First-principles data

1. GaScN2 in R3m, on the lattice of GaAlN2: DFT-PBEsol (remark: without LO-TO splitting) highest zone-center phonon 777 cm⁻¹
2. ordered Sr₀.₅Ca₀.₅F₂ in P4/nmm: DFT-PBEsol (remark: without LO-TO splitting) highest zone-center phonon 406 cm⁻¹
3. ordered Sn₀.₅Ge₀.₅O₂ in Cmmm: DFT-PBEsol (remark: without LO-TO splitting) highest zone-center phonon 774 cm⁻¹
4. 4H-Ge in P6₃/mmc, +0.75% biaxial strain in the (0001) plane: CHGNet 0.3.0 (machine-learned potential) (remark: without LO-TO splitting) highest zone-center phonon 185 cm⁻¹; vs experimental value: unstrained Ge (Fd-3m): highest zone-centre phonon = 301 cm⁻¹ (Raman spectroscopy)
5. Ga₂NP in P3m1, on the lattice of Al2NP: DFT-PBEsol (remark: without LO-TO splitting) highest zone-center phonon 588 cm⁻¹
6. zinc-blende Si₀.₅Ge₀.₅ in F4̄3m: WC (remark: without LO-TO splitting) highest zone-center phonon 409 cm⁻¹; vs experimental value: Si0.5Ge0.5 (diamond-type random alloy, Fd-3m): highest zone-centre phonon = 490 cm⁻¹ (film, 300 K, Raman scattering)
7. Zn₄SO₇ in F4̄3m: PET-MAD-S 1.6 (machine-learned potential) (remark: without LO-TO splitting) highest zone-center phonon 706 cm⁻¹
8. Pt2AlO4 in Fd-3m: MACE-MPA-0 (machine-learned potential) (remark: without LO-TO splitting) highest zone-center phonon 670 cm⁻¹